{"compound": "ordered Mg0.4Zn0.6S0.8Se0.2", "space_group": "R3m", "method": "PET-MAD-S 1.6 (machine-learned potential)", "G_VRH [GPa]": 26.10, "isotropic Young's modulus in the Voigt–Reuss–Hill (VRH) scheme [GPa]": 69.01, "Poisson's ratio (Voigt–Reuss–Hill average)": 0.322, "longitudinal wave speed c_L in a polycrystal [km s⁻¹]": 5.332, "speed of sound (shear waves, polycrystal) [km s⁻¹]": 2.732, "Debye characteristic temperature from elastic data [K]": 327.9}
{"compound": "cubic barium zirconate", "experiment": "shear modulus 103 GPa, Young's modulus 240.5 GPa (polycrystal, 96% dense, 298 K)", "method": "PBEsol", "G_VRH [GPa]": 98.28, "isotropic Young's modulus in the Voigt–Reuss–Hill (VRH) scheme [GPa]": 245.6, "second-order elastic constant C12 [GPa]": 82.29, "second-order elastic constant C44 [GPa]": 85.14, "speed of sound (shear waves, polycrystal) [km s⁻¹]": 3.957}
{"compound": "Co5Fe3", "space_group": "Pmm2", "method": "PET-OMat-S (machine-learned potential)", "G_VRH [GPa]": 139.4, "isotropic Young's modulus in the Voigt–Reuss–Hill (VRH) scheme [GPa]": 358.3, "Poisson's ratio (Voigt–Reuss–Hill average)": 0.285, "longitudinal wave speed c_L in a polycrystal [km s⁻¹]": 6.962, "speed of sound (shear waves, polycrystal) [km s⁻¹]": 3.815, "Debye characteristic temperature from elastic data [K]": 587.4}
{"compound": "ScN (scandium nitride)", "space_group": "P63/mmc", "system": "started as NiAs type", "method": "PBEsol", "G_VRH [GPa]": 129.4, "isotropic Young's modulus in the Voigt–Reuss–Hill (VRH) scheme [GPa]": 318.9, "ΔE relative to the B1 phase [meV per atom]": 350.5, "Poisson's ratio (Voigt–Reuss–Hill average)": 0.232, "longitudinal wave speed c_L in a polycrystal [km s⁻¹]": 9.359, "speed of sound (shear waves, polycrystal) [km s⁻¹]": 5.528}
{"compound": "MnTe2Zn", "space_group": "Cm", "method": "PET-OMat-S+D3(BJ) (machine-learned potential)", "G_VRH [GPa]": 12.00, "isotropic Young's modulus in the Voigt–Reuss–Hill (VRH) scheme [GPa]": 32.97, "highest phonon frequency at q = 0 for the cell used in the calculation [cm⁻¹]": 201.9, "Poisson's ratio (Voigt–Reuss–Hill average)": 0.374, "longitudinal wave speed c_L in a polycrystal [km s⁻¹]": 3.350, "speed of sound (shear waves, polycrystal) [km s⁻¹]": 1.504}
{"compound": "Fe3Mn", "space_group": "C2/m", "method": "MEAM (force field)", "remark": "doubtful", "G_VRH [GPa]": 41.44, "isotropic Young's modulus in the Voigt–Reuss–Hill (VRH) scheme [GPa]": 114.6, "Poisson's ratio (Voigt–Reuss–Hill average)": 0.383, "longitudinal wave speed c_L in a polycrystal [km s⁻¹]": 5.306, "speed of sound (shear waves, polycrystal) [km s⁻¹]": 2.313, "Debye characteristic temperature from elastic data [K]": 340.4}
{"compound": "ordered In0.5Sc0.5N", "space_group": "R3m", "method": "PBEsol", "G_VRH [GPa]": 45.88, "isotropic Young's modulus in the Voigt–Reuss–Hill (VRH) scheme [GPa]": 124.2, "second-order elastic constant C11 [GPa]": 229.6, "second-order elastic constant C12 [GPa]": 113.5, "second-order elastic constant C13 [GPa]": 90.25}
{"compound": "Mg6S3Se2Te", "space_group": "P3m1", "method": "PET-MAD-S 1.6 (machine-learned potential)", "G_VRH [GPa]": 18.01, "isotropic Young's modulus in the Voigt–Reuss–Hill (VRH) scheme [GPa]": 48.17, "second-order elastic constant C11 [GPa]": 75.87, "second-order elastic constant C12 [GPa]": 39.05, "second-order elastic constant C13 [GPa]": 34.76, "second-order elastic constant C33 [GPa]": 75.34}
{"compound": "AgCd2CCl", "space_group": "P4/mmm", "method": "MACE-MPA-0 (machine-learned potential)", "G_VRH [GPa]": 22.60, "isotropic Young's modulus in the Voigt–Reuss–Hill (VRH) scheme [GPa]": 60.97, "second-order elastic constant C11 [GPa]": 103.9, "second-order elastic constant C12 [GPa]": 45.70, "second-order elastic constant C13 [GPa]": 46.91, "second-order elastic constant C33 [GPa]": 119.1}
{"compound": "fcc palladium", "experiment": "shear modulus 50 GPa (fcc, 293 K), Young's modulus 112 GPa (in tension), Poisson's ratio 0.39 (polycrystal, 295 K), longitudinal speed of sound 4.64 km/s (cubic, 0 K), transverse speed of sound 1900 m/s, or 1.9 km/s (fcc)", "method": "SevenNet-l3i5 (machine-learned potential)", "G_VRH [GPa]": 53.13, "isotropic Young's modulus in the Voigt–Reuss–Hill (VRH) scheme [GPa]": 144.0, "E − E_hcp [meV per atom]": -10.84, "Poisson's ratio (Voigt–Reuss–Hill average)": 0.355, "longitudinal wave speed c_L in a polycrystal [km s⁻¹]": 4.554, "speed of sound (shear waves, polycrystal) [km s⁻¹]": 2.156}
{"compound": "H3KMn", "space_group": "Pm-3m", "method": "PBEsol", "G_VRH [GPa]": 39.04, "isotropic Young's modulus in the Voigt–Reuss–Hill (VRH) scheme [GPa]": 93.03, "second-order elastic constant C11 [GPa]": 91.96, "second-order elastic constant C12 [GPa]": 29.36, "second-order elastic constant C44 [GPa]": 45.26, "maximum local spin moment [Bohr magnetons]": 3.713}
{"compound": "NaNbS2", "space_group": "P63/mmc", "method": "PBEsol", "G_VRH [GPa]": 53.32, "isotropic Young's modulus in the Voigt–Reuss–Hill (VRH) scheme [GPa]": 131.9, "second-order elastic constant C11 [GPa]": 173.7, "second-order elastic constant C12 [GPa]": 53.21, "second-order elastic constant C13 [GPa]": 39.50}
{"compound": "SiSe2", "space_group": "Ibam", "system": "on the lattice of SiS2", "method": "optB88-vdW", "G_VRH [GPa]": 12.58, "isotropic Young's modulus in the Voigt–Reuss–Hill (VRH) scheme [GPa]": 34.11}
{"compound": "CoCuSi2", "space_group": "Pmn21", "method": "PET-OMat-S (machine-learned potential)", "remark": "doubtful: it relaxed to a cell whose proportions differ from the given one's by over 8%", "G_VRH [GPa]": 42.58, "isotropic Young's modulus in the Voigt–Reuss–Hill (VRH) scheme [GPa]": 116.0}
{"compound": "MnP2V", "space_group": "P-3m1", "method": "MACE-MPA-0 (machine-learned potential)", "G_VRH [GPa]": 99.47, "isotropic Young's modulus in the Voigt–Reuss–Hill (VRH) scheme [GPa]": 245.8, "second-order elastic constant C11 [GPa]": 203.9, "second-order elastic constant C12 [GPa]": 93.86, "second-order elastic constant C13 [GPa]": 132.1, "second-order elastic constant C33 [GPa]": 333.1}
{"compound": "KCdF3 (potassium cadmium fluoride)", "space_group": "Pm-3m", "system": "on the lattice of KZnF3", "method": "r2SCAN", "G_VRH [GPa]": 31.64, "isotropic Young's modulus in the Voigt–Reuss–Hill (VRH) scheme [GPa]": 89.97, "second-order elastic constant C11 [GPa]": 374.0, "second-order elastic constant C12 [GPa]": 100.3, "second-order elastic constant C44 [GPa]": 3.82}
{"compound": "ScAlO3 (scandium aluminate)", "space_group": "C2/m", "experiment": "ScAlO3 (perovskite, Pnma): shear modulus 140 GPa (isotropic aggregate), longitudinal speed of sound 10.08 km/s (isotropic aggregate value), transverse speed of sound 5.72 km/s (isotropic aggregate)", "method": "rigid-ion Morse (force field)", "G_VRH [GPa]": 85.14, "isotropic Young's modulus in the Voigt–Reuss–Hill (VRH) scheme [GPa]": 222.6, "Poisson's ratio (Voigt–Reuss–Hill average)": 0.307, "longitudinal wave speed c_L in a polycrystal [km s⁻¹]": 9.148, "speed of sound (shear waves, polycrystal) [km s⁻¹]": 4.826, "Debye characteristic temperature from elastic data [K]": 724.6}
{"compound": "L21 Ru2SnTi", "method": "MACE-MPA-0 (machine-learned potential)", "G_VRH [GPa]": 118.9, "isotropic Young's modulus in the Voigt–Reuss–Hill (VRH) scheme [GPa]": 305.3, "second-order elastic constant C11 [GPa]": 380.2, "second-order elastic constant C12 [GPa]": 162.8, "second-order elastic constant C44 [GPa]": 126.3, "Poisson's ratio (Voigt–Reuss–Hill average)": 0.284}
{"compound": "Co3Ge2Hf3Si", "space_group": "P-6", "method": "PET-OMat-S (machine-learned potential)", "G_VRH [GPa]": 78.40, "isotropic Young's modulus in the Voigt–Reuss–Hill (VRH) scheme [GPa]": 203.7, "second-order elastic constant C11 [GPa]": 247.2, "second-order elastic constant C12 [GPa]": 110.7, "second-order elastic constant C13 [GPa]": 140.1, "second-order elastic constant C33 [GPa]": 248.7}
{"compound": "ordered ZnS0.25Se0.5Te0.25", "space_group": "Cm", "method": "Stillinger-Weber (force field)", "G_VRH [GPa]": 33.48, "isotropic Young's modulus in the Voigt–Reuss–Hill (VRH) scheme [GPa]": 88.08, "Poisson's ratio (Voigt–Reuss–Hill average)": 0.315, "longitudinal wave speed c_L in a polycrystal [km s⁻¹]": 4.930, "speed of sound (shear waves, polycrystal) [km s⁻¹]": 2.560, "Debye characteristic temperature from elastic data [K]": 297.7}
{"compound": "monoclinic indium monoselenide", "space_group": "C2/m", "method": "PBE+D3(BJ)", "G_VRH [GPa]": 18.23, "isotropic Young's modulus in the Voigt–Reuss–Hill (VRH) scheme [GPa]": 46.09, "ΔE (vs. R3m phase) [meV per atom]": -1.51}
{"compound": "InS (indium monosulfide)", "space_group": "P63/mmc", "method": "PBE+D3(BJ)", "G_VRH [GPa]": 16.24, "isotropic Young's modulus in the Voigt–Reuss–Hill (VRH) scheme [GPa]": 41.45, "second-order elastic constant C11 [GPa]": 74.28, "second-order elastic constant C12 [GPa]": 25.48, "second-order elastic constant C13 [GPa]": 14.36}
{"compound": "Al3NbNi3Ti", "space_group": "R3m", "method": "PET-OMat-S (machine-learned potential)", "G_VRH [GPa]": 47.44, "isotropic Young's modulus in the Voigt–Reuss–Hill (VRH) scheme [GPa]": 127.8, "second-order elastic constant C11 [GPa]": 219.2, "second-order elastic constant C12 [GPa]": 120.7, "second-order elastic constant C13 [GPa]": 82.50, "second-order elastic constant C33 [GPa]": 245.0}
{"compound": "GeHf3O8", "space_group": "R-3", "method": "PBEsol", "G_VRH [GPa]": 102.4, "isotropic Young's modulus in the Voigt–Reuss–Hill (VRH) scheme [GPa]": 271.4, "second-order elastic constant C11 [GPa]": 417.0, "second-order elastic constant C12 [GPa]": 203.0, "second-order elastic constant C13 [GPa]": 156.7}